Simulation summary

C18H14CuN8 (P-1) was studied in r2SCAN+rVV10, where its volume equals 10.6 Å³ per atom. In experiments on C18H14CuN8 (P-1), the volume is 11.55 Å³/atom (293 K, diffraction). Within DFT-r2SCAN, Ag4 Pd1 Zn15 (P4/mmm) is found to have a volume of 14.6 Å³ per atom. Within r2SCAN+rVV10, BiIrCl6 (C2) is found to have a volume of 26.5 Å³ per atom. Within r2SCAN+rVV10, Cs1 Li1 Np1 Se3 (Cmcm) is found to have a volume of 29.6 Å³ per atom.